Simulation summary

Compound  Space group  System  Theory  Remark  Maximum zone-center phonon frequency (no LO-TO splitting) [cm^-1]  experiment
intermetallic NbRuCuAl  Pmmm  -  MACE-MPA-0 (machine-learned potential)  doubtful: it relaxed to a cell whose proportions differ from the given one's by over 8%; without LO-TO splitting  290  -
ordered Ti₀.₅Hf₀.₅C  P4/mmm  -  MACE-MPA-0 (machine-learned potential)  without LO-TO splitting  608  -
barium strontium hafnium oxide BaSrHf₂O₆  Imm2  on the lattice of BaSrTi2O6  PBEsol  without LO-TO splitting  949  -
scandium gallium nitride Sc₂GaN₃  I4/mmm  -1.2% uniaxial strain along [001]  PBEsol  without LO-TO splitting  673  -
potassium yttrium sulfide KYS₂  R3̄m  at 3 GPa  PBE  without LO-TO splitting  280  -
intermetallic Fe₆CuNi  P4/mmm  -  EAM (force field)  without LO-TO splitting  303  -
ZrCd2  I4/mmm  -1.5% biaxial strain in the (001) plane  PET-OMAD-S (machine-learned potential)  without LO-TO splitting  164  -
In2Ga3AlN6  P3m1  -  PBEsol  without LO-TO splitting  760  -
HfSn₂SiO₈  R3m  -  PET-MAD-S 1.6 (machine-learned potential)  without LO-TO splitting  1093  -
CaSrAsI  Pmm2  -  LDA  without LO-TO splitting  252  -
3R-WS₂  -  -  LDA  without LO-TO splitting  440  WS2 (P63/mmc): highest zone-centre phonon 438 cm⁻¹ (at 300 K, by infrared reflectance, on a pressed pellet)
CsCl-type CoSi  Pm3̄m  at 1.5 GPa  r²SCAN  without LO-TO splitting  300  CoSi (P213) at ambient pressure: highest zone-centre phonon 420 cm⁻¹ (single crystal, infrared reflectivity)
Hf₂GeSiO₈  I4̄  -  SevenNet-l3i5 (machine-learned potential)  without LO-TO splitting  813  -
alpha-quartz SiO₂  P3₂21  -  PBE  without LO-TO splitting  1137  highest zone-centre phonon 1157 cm⁻¹ (1.5 K, infrared reflectivity fit)
lead zirconium oxide Pb₃Zr₂O₇  I4/mmm  -  PBEsol  without LO-TO splitting  697  -
B2 ZnY  Pm3̄m  -  PBE  without LO-TO splitting  138  -
polar orthorhombic ZrO₂  -  +1% biaxial strain in the (100) plane  PBE  without LO-TO splitting  685  unstrained ZrO2 (monoclinic, P21/c): highest zone-centre phonon 753 cm⁻¹ (powder, Raman spectroscopy)
NbZrCN  P4/mmm  -1% uniaxial strain along [001]  r²SCAN  without LO-TO splitting  572  -
GeSi3  P3m1  -  PBEsol  without LO-TO splitting  491  Si0.75Ge0.25 (diamond-type random alloy, Fd-3m): highest zone-centre phonon 502 cm⁻¹ (film, 300 K, Raman scattering)
Sc5AlN6  P2/m  -  SevenNet-l3i5+D3(BJ) (machine-learned potential)  without LO-TO splitting  736  -
ordered HfS₀.₅Se₁.₅  -  sheet, +1.5% biaxial strain in its plane  PBE  without LO-TO splitting  280  -
Sc₂PCl₂Br  P2/m  -  PET-OMat-S+D3(BJ) (machine-learned potential)  without LO-TO splitting  430  -
Ga2PAs  P3m1  +2.4% biaxial strain in the (0001) plane  MACE-MPA-0+D3(BJ) (machine-learned potential)  without LO-TO splitting  329  -
indium copper oxide InCu₃O₂  R3̄m  +3.6% biaxial strain in the (0001) plane, other dimensions held  CHGNet 0.3.0 (machine-learned potential)  without LO-TO splitting  497  -